Simulation summary

| Formula | Space group | System | Theory | Remark | Result | experiment |
|---|---|---|---|---|---|---|
| Zn₇SeTe₆ | R3̄m | keeping the Cd₇SeTe₆ lattice | DFT (PBE) | - | mean distance to the nearest neighbour 2.749 Å; mean distance from the Zn site to its 6 nearest neighbours 3.083 Å | - |
| 1T-SnS₂ | - | +1% uniaxial deformation along [11̄00], cell otherwise fixed | PBE+D3(BJ) | without LO-TO splitting | top optical phonon 331 cm-1 | unstrained SnS2 (P-3m1): highest zone-centre phonon 339 cm⁻¹ (single crystal, room-temperature far-infrared reflectivity) |